With GGA-PBE, we obtain for BiSbCr2O6 (R3) a net magnetic moment μ of 0.6 Bohr magnetons per atom.
With DFT-LDA, we obtain for CaY2CrO6 (R-3) (under 12 GPa) a density of states within about 0.2 eV of the Fermi energy of 0.521 states/eV per atom, a spin polarisation of the electronic states near the Fermi level of 100 % and a highest spin moment of any atom of 1.815 Bohr magnetons.
Calculations on boron monophosphide (P-6m2) with rev-vdW-DF2 yield an elastic stiffness coefficient c33 of 27.23 GPa, an elastic stiffness coefficient c44 of 6.31 GPa and a polycrystalline Poisson's ratio ν (Hill average) of 0.230. Experimentally, BP (F-43m) has a Poisson's ratio of 0.19.
Calculations on Ga5AlN4P2 (P3m1) (-3% biaxial strain parallel to (0001)) with PET-MAD-S 1.6 (machine-learned potential) yield an average volume per atom of 13 Å³ per atom.
Calculations on TiSiC2 (P63mc) with PET-MAD-S 1.6 (machine-learned potential) (remark: without LO-TO splitting) yield a highest optical phonon frequency at Γ of 820 cm^-1.
Calculations on In5PAs4 (R3m) with r2SCAN+D3(BJ) (remark: doubtful: it includes the strain energy of another functional's geometry) yield a formation enthalpy of -0.4 eV/atom.
With GGA-PBEsol, we obtain for InAuO (P4/mmm) a density of states within about 0.2 eV of the Fermi energy of 0.347 states/eV per atom and a Fermi velocity averaged over the Fermi surface of 6.089 10⁵ m/s.
Calculations on SrZn2As2 (P-3m1) (using the SrZn2P2 cell parameters) with GGA-PBEsol yield a calculated minimum direct band gap of 0.664 eV.
Calculations on Mg2CdSn5Se8 (Pm) with rev-vdW-DF2 yield a shortest Cd–neighbor distance in the first coordination shell of 2.596 angstrom and a maximum distance from Cd to its first-shell neighbors of 2.751 angstrom.
Calculations on Li6SbBi (R-3m) (-0.5% biaxial strain in the (0001) plane) with r²SCAN yield an average electron effective mass of 0.35 m_e.
Calculations on YLuSi2O7 (C2/m) (-1% biaxial strain parallel to (100)) with DFT-LDA yield a calculated bandgap of 4.7 eV.
With GGA-PBE, we obtain for tungstia (Pm-3m) (ε_[110] = -2%, uniaxial) (remark: without LO-TO splitting) a highest optical phonon frequency at Γ of 583 cm^-1.
With DFT-LDA, we obtain for WMoS4 (P-6m2) (ε_[0001] = +2.4%, uniaxial) a strain energy of 1.004 meV per atom and a σ_uniaxial (tensile > 0) of 0.995 GPa.
With GGA-PBE, we obtain for TaVN2 (Pmm2) (-2% uniaxial strain along [100]) a maximum distance from N to its first-shell neighbors of 2.170 angstrom and a ⟨ε_⊥⟩ of 0.316 %.
Calculations on La2Y2Lu2O9 (P3m1) with r²SCAN (remark: doubtful) yield a directionally averaged hole effective mass (harmonic mean) of 5.524 m_e.
Calculations on ZrWC2 (P-6m2) (-2% biaxial strain parallel to (0001)) with GGA-PBE yield a density of states within about 0.2 eV of the Fermi energy of 0.644 states/eV per atom, a Fermi velocity averaged over the Fermi surface of 3.202 10⁵ m/s, a strain energy of 18.25 meV per atom and an average in-plane stress (tensile positive) of -12.82 GPa.
Calculations on AlB2-type hafnium diboride (P6/mmm) (ε_[0001] = -3%, uniaxial) with GGA-PBE yield an average volume per atom of 10 Å³ per atom. Measurements on unstrained HfB2 (P6/mmm) find a volume of 9.90 Å³/atom (diffraction).
With LDA (VWN), we obtain for scandium orthotantalate (P-4m2) (remark: doubtful) an average electron effective mass of 0.66 m_e.
Calculations on TiNi4As2 (P4_2/mnm) with r²SCAN yield a density of states within about 0.4 eV of the Fermi energy of 0.764 states/eV per atom.
Calculations on a sheet of PbPS3 (on the lattice of SnPS3) with GGA-PBE yield an average distance from each atom to its closest neighbor of 2.238 angstrom, a vertical distance between the top and bottom atoms of 3.430 angstrom and a Pb-site bond length averaged over the 6 nearest neighbours of 3.022 angstrom.
Calculations on VWGe2Si2 (P4/mmm) (-2% biaxial strain parallel to (001)) with DFT-LDA yield a density of states within about 0.2 eV of the Fermi energy of 0.338 states/eV per atom.
With GGA-PBEsol, we obtain for vacancy-ordered double perovskite dicesium tin hexaiodide (-3% biaxial strain parallel to (001)) (remark: without LO-TO splitting) a highest optical phonon frequency at Γ of 163 cm^-1.
With DFT-LDA, we obtain for SrAl2ZrO6 (P4/mmm) a calculated minimum direct band gap of 2.304 eV.
With GGA-PBE, we obtain for CuInAl4S8 (R3m) (-1% biaxial strain parallel to (11-20)) an average volume per atom of 19 Å³ per atom.
Calculations on MgCuO2 (Pmn2_1) with HSE yield a highest spin moment of any atom of 0.774 Bohr magnetons.
Calculations on niobium(II) oxide (Pm-3m) (+1% biaxial strain parallel to (001)) with GGA-PBEsol yield a calculated bandgap of 0.0 eV. When unstrained NbO (Pm-3m) is measured, the band gap is 0 eV (a metal, no gap).
With PBEsol+U, we obtain for Ba3Ti2SnO9 (Cmmm) (under 2.5 GPa) (remark: doubtful) an average electron effective mass of 1.39 m_e.
Calculations on TaSi2C3 (P3m1) (-1.6% biaxial strain parallel to (0001)) with GGA-PBEsol yield an average volume per atom of 11 Å³ per atom.
With GGA-PBEsol, we obtain for VMoN2 (P4/mmm) a density of states within about 0.2 eV of the Fermi energy of 0.812 states/eV per atom, a Fermi velocity averaged over the Fermi surface of 3.937 10⁵ m/s, a spin polarisation of the electronic states near the Fermi level of 9.29 % and a highest spin moment of any atom of 0.251 Bohr magnetons.
With PBE+D3(BJ), we obtain for mitrofanovite Pt3Te4 (R-3m) (+2% biaxial strain parallel to (0001)) a density of states within about 0.2 eV of the Fermi energy of 0.339 states/eV per atom, a strain energy of 9.685 meV per atom and an average in-plane stress (tensile positive) of 3.385 GPa.
Calculations on Ru2Cl3Br3 (Pm) with r2SCAN+D3(BJ)-ATM (remark: doubtful) yield a density of states within about 0.4 eV of the Fermi energy of 0.551 states/eV per atom.
Calculations on CoPd3Ni2 (Amm2) with GGA-PBEsol yield a formation enthalpy of 0.1 eV/atom.